At the HSE06+D3(BJ) level, a neutral Li interstitial in BiSBr (P21/m) (24-atom cell) shows a calculated widest gap near the Fermi level of 1.957 eV and a calculated gap between filled and empty levels of 0.000 eV. When undoped BiSBr (Pnma) is measured, the band gap is 1.95 eV (experimental value quoted from Springer Materials).
According to PBEsol, a potassium-for-cesium substitution (K_Cs) in intermetallic Cs2CdPb (Cmcm) (25% K doping) has a calculated widest gap near the Fermi level of 0.317 eV and a calculated gap between filled and empty levels of 0.317 eV.
According to PBE0-1/3+SOC, a tellurium-for-selenium substitution (Te_Se) in IrGeSe (P-1) (site fraction 1/12) has a calculated widest gap near the Fermi level of 2.498 eV and a calculated gap between filled and empty levels of 2.498 eV.
At the MVS level, a bismuth-for-selenium substitution (Bi_Se) (site 2 of 4) in Zn7S3Se4 (R3m) (site fraction 1/12) (remark: doubtful) shows a calculated widest gap near the Fermi level of 1.074 eV.
According to GW (G0W0 from HSE06), Cd3Zn2S3Te2 (Cm) has a calculated widest gap near the Fermi level of 1.747 eV and a calculated gap between filled and empty levels of 1.747 eV.
At the DD-PBE0 level, a neutral lithium interstitial defect (Li_i) in rubidium chlorochromate (P2_1/c) (24-atom supercell) (remark: doubtful) shows a calculated widest gap near the Fermi level of 2.588 eV.
At the HSE06 level, Zn3AsBr2I (Pm) shows a calculated widest gap near the Fermi level of 2.279 eV and a calculated gap between filled and empty levels of 2.279 eV.
According to r2SCAN, cobalt pyroborate (P-1) (remark: doubtful: the cell isn't fully relaxed) has a calculated widest gap near the Fermi level of 1.372 eV and a calculated gap between filled and empty levels of 1.372 eV.
According to DSH, a molybdenum-for-magnesium substitution (Mo_Mg) (4-fold site) in hexagonal magnesium boron nitride (site fraction 1/24) has a calculated widest gap near the Fermi level of 2.738 eV, a calculated gap between filled and empty levels of 2.738 eV, a net spin moment of the cell of 2 μB and a largest spin moment on one atom of 1.491 μB.
According to HSE06, Ca2HgI4 (R-3m) has a calculated widest gap near the Fermi level of 3.874 eV and a calculated gap between filled and empty levels of 3.874 eV.
According to HSE06, a selenium-for-phosphorus substitution (Se_P) (site 4 of 6) in In6AlP6As (P1) (site fraction 1/12) has a calculated widest gap near the Fermi level of 1.254 eV and a calculated gap between filled and empty levels of 0.000 eV.
According to r²SCAN+rVV10, a neutral vacant manganese site (Va_Mn) in manganese gallate (I-4) (35-atom supercell) has a calculated widest gap near the Fermi level of 0.652 eV and a calculated gap between filled and empty levels of 0.398 eV.